DFT results

Formula, Symmetry, Functional, Remark, Result, experiment
orthorhombic platinum palladium silicide (Pt2PdSi), Cmcm, DFT-r2SCAN, -, interband ε2 (0.5 eV) 47; interband ε2 (0.75 eV) 39; interband ε2 (1 eV) 29; interband ε2 (1.25 eV) 23; interband ε2 (1.5 eV) 20; interband ε2 (2 eV) 17, -
monoclinic sodium bismuth indium oxide (Na4BiInO6), C2, DFT-r2SCAN, -, distance to the next valence band 0.00 eV, -
Ba2(O2)F6, P-1, DFT-r2SCAN, -, formation energy -2.5 eV/atom, -
monoclinic strontium gallium molybdenum oxide (SrGaMoO5), C2/c, r²SCAN+U, -, electron density of states mass 3.3 m_e; effective density of conduction states at 300 K 1.5e+20 per cm³; distance to the next conduction band of its spin 0.04 eV; hole mass 2.7 m_e; hole density of states mass 8.7 m_e; effective density of valence states at 300 K 6.5e+20 per cm³, -
tetragonal calcium manganese antimonide (CaMnSb2), P4/nmm, r²SCAN+rVV10, -, field gradient Vzz (Ca) -0.05 ×10²¹ V/m²; field gradient's asymmetry (Ca) 0.00; quadrupole coupling size (Ca) 0.047 MHz; highest NQR line (Ca) 0.010 MHz; field gradient Vzz (Mn) 1.31 ×10²¹ V/m²; field gradient's asymmetry (Mn) 0.00, -
Fr2PtSb2, Cmcm, r²SCAN+rVV10, -, mean Bader basin volume (Fr) 44.3 Å³; mean Bader basin volume (Pt) 27.6 Å³; mean Bader basin volume (Sb) 42.0 Å³, -
Tl2TeO2F4, C2/m, r²SCAN+rVV10 shifted to the HSE06 gap, -, refractive index at long wavelengths 1.89; electronic permittivity 3.58; refractive index at 589 nm 1.94; birefringence at long wavelengths 0.106; birefringence at 589 nm 0.116; Abbe number 25, -
Mg5ZnIn, P4/mmm, DFT-r2SCAN, -, reflectance (450 nm) 81 %; reflectance (550 nm) 79 %; reflectance (633 nm) 82 %; reflectance (650 nm) 82 %, -
monoclinic Cd(NH3)2Cl2 (diamminecadmium chloride), C2/m, r²SCAN+rVV10 shifted to the HSE06 gap, -, refractive index at long wavelengths 1.69; electronic permittivity 2.87; refractive index at 589 nm 1.72; birefringence at long wavelengths 0.054; birefringence at 589 nm 0.057; Abbe number 46, "Cd(NH3)2Cl2 (Cmm2): refractive index = 1.705 (at 589 nm, greatest principal value, grain immersion in white light)"
Mg2Ag3Au2, C2/m, DFT-r2SCAN, -, unscreened plasma energy of free electrons 7.14 eV; least unscreened plasma energy over polarisations 6.81 eV; plasmonic quality −ε1/ε2 at 633 nm 2.6; sunlight absorbed by an opaque piece 17 %; daylight through a 10 nm film 39 %; width of hyperbolic range 0.00 eV, -
orthorhombic cesium strontium copper fluoride (CsSrCuF6), Imma, DFT-r2SCAN, -, distance to the next valence band of its spin 0.36 eV, -
hexagonal ordered TiPdIn0.5Al0.5, P-6m2, DFT-r2SCAN, -, nearest neighbours (Pd–Al) 2.61 Å; nearest neighbours (Pd–In) 2.61 Å; nearest neighbours (Ti–Ti) 2.64 Å, -
cubic La-Al compound La7Al, Fm-3m, DFT-r2SCAN, -, interband ε2 (3 eV) 8.5; interband ε2 (5 eV) 5.2, -
monoclinic Ba-Pd-Pt compound Ba12Pd5Pt, C2/m, r²SCAN+rVV10, -, "electrons per atom (filled shells, Ba 5p) 6.0; band centre from the Fermi level (filled shells, Ba 5p) -14.26 eV; electrons per atom (filled shells, Pd 4d) 9.7; band centre from the Fermi level (filled shells, Pd 4d) -2.98 eV; electrons per atom (filled shells, Pt 5d) 9.5; band centre from the Fermi level (filled shells, Pt 5d) -3.08 eV", -
K7ZrP4, Pmn21, DFT-HSE06, -, calculated band gap 0.3 eV, -
La4Bi2Te, I-42d, r²SCAN+rVV10, "metallic, and in good metals electrons carry most of the heat", bulk over shear modulus 2.03; longitudinal sound speed 3.46 km/s; transverse sound speed 1.89 km/s; mean sound speed 2.10 km/s; Debye temperature 195 K; minimum lattice thermal conductivity 0.39 W/(m K), -
tetragonal lanthanum manganese zinc nitride (La2MnZnN), P4/mmm, DFT-r2SCAN, -, field gradient Vzz (La) -22.0 ×10²¹ V/m²; field gradient's asymmetry (La) 0.12; quadrupole coupling size (La) 109 MHz; highest NQR line (La) 23.4 MHz; field gradient Vzz (Mn) -15.6 ×10²¹ V/m²; field gradient's asymmetry (Mn) 0.00, -
LaPdCuAs2, I-4m2, DFT-r2SCAN, -, colour CIELAB (L*) 76; colour CIELAB (a*) -1; colour CIELAB (b*) 7; colour CIELAB (C*) 7, -
Ca5Mg4Zn, P4/mmm, DFT-r2SCAN, -, elastic constant (C11) 40.0 GPa; elastic constant (C12) 19.4 GPa; elastic constant (C13) 24.6 GPa; elastic constant (C33) 34.2 GPa; elastic constant (C44) 30.3 GPa; elastic constant (C66) 24.3 GPa, -
rhombohedral K2W(O2)4, R-3c, r²SCAN shifted to the HSE06 gap, -, refractive index at long wavelengths 1.72; electronic permittivity 2.97; refractive index at 589 nm 1.75; birefringence at long wavelengths 0.006; birefringence at 589 nm 0.005; Abbe number 38, -
trigonal Au-Zn-In-Sn compound Au4ZnIn2Sn3, P3m1, DFT-r2SCAN, -, unscreened plasma energy of free electrons 6.06 eV; least unscreened plasma energy over polarisations 3.85 eV; lowest plasmon 11.57 eV; plasmonic quality −ε1/ε2 at 633 nm 0.76; sunlight absorbed by an opaque piece 24 %; daylight through a 10 nm film 16 %, -
Ca6Pd5Cu, Immm, DFT-r2SCAN, -, volume 22 Å³/atom, -
orthorhombic Sr-In-Ga compound Sr3In3Ga2, Cmcm, DFT-r2SCAN, -, formation energy -0.6 eV/atom, -
olivine-type LiScGeO4, -, DFT-r2SCAN, -, distance to the next valence band 0.00 eV, -